Compound & Space group & Case & measured & Theory & Remark & Result \\
\hline
ZrCoH3 (zirconium cobalt hydride) & Cmcm & - & a = 3.527, b = 10.463, c = 4.343 Å (powder, 298 K, diffraction, on the paper's own axes), density 6.5 g/cm³ & DFT (PBEsol) & - & lattice parameter a 3.519 Å; b-axis length 10.26 Å; c-axis lattice parameter 4.231 Å; D_calc 6.662 g/cm^3; average nearest-neighbor distance 1.729 Å; shortest interatomic distance 1.593 Å \\
Pt2Si3 & P63/mmc & - & Pt2Si3 (P63/mmc): a = 3.841, c = 11.924 Å (film, X-ray diffraction) & DFT (PBE) & - & lattice parameter a 3.940 Å; c-axis lattice parameter 12.10 Å; D_calc 9.685 g/cm^3; average nearest-neighbor distance 2.478 Å; shortest interatomic distance 2.433 Å \\
Sn3Se2Te & P-3m1 & Bi dopant on a Te site, 1/4 substitution & - & DFT (PBEsol) & - & lattice parameter a 4.250 Å; c-axis lattice parameter 10.62 Å; ⟨dNN⟩ (dopant site, 6-fold coordination) 3.088 Å; relative variation of the volume per atom -0.198 % \\
In4GaAs5 & Cm & - & - & DFT (PBEsol) & - & lattice parameter a 7.332 Å; b-axis length 4.272 Å; c-axis lattice parameter 17.52 Å; D_calc 5.518 g/cm^3; average nearest-neighbor distance 2.581 Å; average distance between In and its 4 nearest neighbours 2.624 Å \\
CuMnO2 & P-1 & Li substituting for Cu, 1 in 8 & - & DFT (PBEsol) & - & lattice parameter a 2.842 Å; b-axis length 3.087 Å; c-axis lattice parameter 5.847 Å; ⟨dNN⟩ (dopant site, 2-fold coordination) 1.822 Å; relative variation of the volume per atom 0.121 % \\
Zr2AlC MAX phase & P63/mmc & - & a = 3.324, c = 14.571 Å (polycrystal, XRD), density 5.3 g/cm³ (theoretical density from lattice parameters) & DFT (PBEsol) & - & lattice parameter a 3.289 Å; c-axis lattice parameter 14.52 Å; D_calc 5.406 g/cm^3; average nearest-neighbor distance 2.467 Å; shortest interatomic distance 2.276 Å \\
SnPtS2Se2 & P3m1 & - & - & PBE+D3(BJ) & - & lattice parameter a 3.696 Å; c-axis lattice parameter 11.09 Å \\
BiSbSTe2 & R3m & - & - & PBE+D3(BJ) & - & lattice parameter a 4.211 Å; c-axis lattice parameter 28.84 Å \\
β-gallium(II) selenide & P63/mmc & -0.8% biaxial strain in the (0001) plane & unstrained GaSe (β (GaS type), P63/mmc): a = 3.755 Å (β assignment uncertain) & PBE+D3(BJ) & - & lattice parameter a 3.737 Å; c-axis lattice parameter 16.07 Å \\
ScInN2 & P4/mmm & - & - & DFT-LDA & - & lattice parameter a 3.194 Å; c-axis lattice parameter 4.569 Å; D_calc 6.691 g/cm^3; average nearest-neighbor distance 2.258 Å; shortest interatomic distance 2.258 Å \\
Sn4GeS3Te2 & Cm & - & - & DFT (PBEsol) & - & lattice parameter a 7.203 Å; b-axis length 4.159 Å; c-axis lattice parameter 17.23 Å \\
Mn2IrGe & F-43m & Sn dopant on a Ge site, 1/8 substitution & - & DFT (PBEsol) & doubtful & lattice parameter a 5.887 Å; ⟨dNN⟩ (dopant site, 8-fold coordination) 2.645 Å; relative variation of the volume per atom 1.689 % \\
PtZnSn2 & P-3m1 & - & - & DFT (PBE) & - & lattice parameter a 4.398 Å; c-axis lattice parameter 5.223 Å \\
Ti2NbTa2C5 & R3m & - & - & DFT (PBEsol) & - & lattice parameter a 3.108 Å; c-axis lattice parameter 37.94 Å \\
hexagonal WO3 & P6/mmm & Nb substituting for W, 16.7% Nb & - & r2SCAN meta-GGA & - & lattice parameter a 7.449 Å; c-axis lattice parameter 3.833 Å; ⟨dNN⟩ (dopant site, 6-fold coordination) 1.962 Å; relative variation of the volume per atom 1.571 % \\
Mo2SSe3 & P3m1 & Cl dopant on a S site, 1/4 substitution & - & r2SCAN+D3(BJ) & - & lattice parameter a 3.280 Å; c-axis lattice parameter 12.84 Å; ⟨dNN⟩ (dopant site, 3-fold coordination) 2.528 Å; relative variation of the volume per atom 0.668 % \\
Ca3PbF8 & Pm-3m & O dopant on a F site, 1/16 substitution & - & DFT (PBE) & - & lattice parameter a 5.623 Å; ⟨dNN⟩ (dopant site, 10-fold coordination) 2.659 Å; relative variation of the volume per atom -1.141 % \\
wurtzite silicon carbide & - & -0.5% biaxial strain in the (0001) plane & unstrained SiC (2H, P63mc): a = 3.08 Å (approximate value) & DFT (PBEsol) & - & lattice parameter a 3.062 Å; c-axis lattice parameter 5.056 Å \\
Mg2HgS2Se & P3m1 & Bi dopant on a Se site, 1/4 substitution & - & DFT (PBEsol) & - & lattice parameter a 4.103 Å; c-axis lattice parameter 10.27 Å; ⟨dNN⟩ (dopant site, 4-fold coordination) 2.784 Å; relative variation of the volume per atom 1.354 % \\
Nb2Mo3 & I4/mmm & - & - & r2SCAN meta-GGA & - & lattice parameter a 3.198 Å; c-axis lattice parameter 16.13 Å; D_calc 9.536 g/cm^3; average nearest-neighbor distance 2.759 Å; shortest interatomic distance 2.748 Å \\
SnSi5C6 & P3m1 & B dopant on a C site (site 2 of 6), 1/24 substitution & - & DFT (PBEsol) & - & lattice parameter a 3.163 Å; c-axis lattice parameter 15.66 Å; ⟨dNN⟩ (dopant site, 4-fold coordination) 1.958 Å; relative variation of the volume per atom 0.839 % \\
Mo & Im-3m & - & a = 3.14 Å & r2SCAN meta-GGA & - & lattice parameter a 3.155 Å \\
Ni2GeSi & Pmc21 & - & - & DFT (PBE) & - & lattice parameter a 3.450 Å; b-axis length 5.732 Å; c-axis lattice parameter 5.249 Å; D_calc 6.978 g/cm^3; average nearest-neighbor distance 2.317 Å; shortest interatomic distance 2.289 Å \\
nevskite (bismuth monoselenide) & - & Cl dopant on a Se site (site 1 of 3), 1/18 substitution & - & r2SCAN+D3(BJ) & - & lattice parameter a 4.241 Å; c-axis lattice parameter 23.20 Å; ⟨dNN⟩ (dopant site, 3-fold coordination) 2.973 Å; relative variation of the volume per atom 0.533 % \\